DFT results

r²SCAN run on Zr5WZn2 in I4/mmm, -3% biaxial strain parallel to (110), zero out-of-plane strain finished: calculated band gap = 0.00 eV
HSE06+D3 run on HfSnS4 in C2/m, +3% biaxial strain parallel to (100), zero out-of-plane strain finished: mean distance to the nearest neighbour = 2.560 Å, shortest distance from Sn to its first shell of neighbours = 2.566 Å, longest distance from Sn to its first shell of neighbours = 2.621 Å
SCAN run on RbLaSe2 in R-3m finished: volume = 34.1 Å³/atom; vs measured: volume = 33.60 Å³/atom (153 K, diffraction)
r²SCAN run on Lu2ZnPtO6 in C2/m finished: volume = 11.7 Å³/atom
GGA-PBEsol run on CaGeC2O6 in R-3 finished: median energy of the optical transitions = 7.350 eV
HSE run on Ag3TaS3Te in R3m finished: volume = 30.0 Å³/atom
SevenNet-l3i5 (machine-learned potential) run on Hf4Ni3Au in Pm (remark: without LO-TO splitting) finished: top optical phonon = 194 cm-1
r²SCAN run on Ru4NiAl5 in C2/m, +3% strain applied along the [010] axis finished: longest distance from Al to its first shell of neighbours = 3.032 Å, mean transverse strain = -0.677 %